DFT results

Within SevenNet-0 (machine-learned potential), La_Y (site 2 of 2) in rhombohedral CaO6Y2Zr (space group R3) (1 in 8) is found to have a substitution energy E_sub of 0.24 eV.

monoclinic InLa8Mg2(110) (space group C2/m) (10.4 Å film) was studied in DFT-r2SCAN, where its DOS within ~0.2 eV of EF equals 1.317 states/eV per atom.

In_Zn (next to 4 Ag, 2 Al and 6 Zn) in tetragonal Ag2AlZn5 (space group I4/mmm) (1 in 20) was studied in DFT-PBEsol, where its DOS within ~0.4 eV of EF equals 0.299 states/eV per atom.

Within DFT-PBEsol, Co_Al (6-fold site) in rhombohedral Al7Nb6 (space group R-3m) (1 in 28) is found to have a DOS within ~0.4 eV of EF of 0.576 states/eV per atom.

monoclinic PtTa5(110) (space group C2/m) (6.3 Å film) was studied in r²SCAN+SOC, where its DOS within ~0.2 eV of EF equals 0.832 states/eV per atom.

Within PBEsol+DMFT, Sb_Se (3-fold site) in rhombohedral MnSe8Ti4 (space group R-3m) (1 in 16) is found to have a max. long-lived d moment (PM state) of 4.260 μB and a largest equal-time local magnetic moment of any d shell of 4.325 μB.

A neutral Ag vacancy in AgInGeSe4 (space group I-4) (35-atom cell, from the pure elements) was studied in DFT (LDA) (remark: doubtful: it includes the strain energy of another functional's geometry), where its formation energy equals 1.29 eV.

Within DFT-PBEsol, V_Sn[0] (site 3 of 3) in monoclinic ordered Sn0.3Ge0.1Si0.6 (space group Cm) (30-atom cell) is found to have an average outward relaxation of the first-neighbor shell around the defect of -0.744 angstrom and a largest displacement magnitude among host-lattice atoms of 2.342 angstrom.

Cr_Mo in trigonal ordered VW0.5Mo0.5Te4 (space group P3m1) (1 in 4) was studied in TM (remark: doubtful: the moment doesn't fit the electron count, so bands are partly filled on this k-mesh), where its total magnetization of the cell equals 7.608 μB and its largest single-site spin moment (m_max) equals 1.676 μB.

Hf2ScPt2Ag3 (space group Amm2) was studied in DFT-r2SCAN, where its computed VBM–CBM gap equals 0.00 eV.

A (110) film of Cs2Rh2NiS4 (about 8 Å thick (on the ordered crystal's own axes)) was studied in DFT-PBEsol, where its work function equals 3.77 eV.

Within DFT-HSE06, orthorhombic FeSn2 (space group Fmmm) is found to have a DOS within ~0.4 eV of EF of 0.330 states/eV per atom and a largest single-site spin moment (m_max) of 2.937 μB. As measured, FeSn2 (tetragonal, I4/mcm) has an ordered moment of 1.6 μB (for Fe, neutron diffraction).

Within MACE-MPA-0 (machine-learned potential), Mg5Cu4Zn (space group P4/mmm) is found to have a volume per atom of 16.0 Å³/atom.

orthorhombic AuBa2Zn3 (space group Fmmm) was studied in DFT-HSE06, where its DOS within ~0.4 eV of EF equals 0.587 states/eV per atom.

Within BEEF-vdW, orthorhombic La2Pd2RhSn3Y(010) (space group Amm2) (13.1 Å film) (remark: doubtful: it includes the strain energy of another functional's geometry) is found to have a surface energy per unit area of 1.07 J/m^2.

Within HSE06+D3(BJ), rhombohedral GaTe (space group R-3m) (remark: doubtful: differences from other cells or methods may come from unequal k-meshes, smearings or other settings) is found to have a K0 of 32 GPa. Experiment gives GaTe (C2/m) a bulk modulus of 30 GPa (lattice constants under pressure).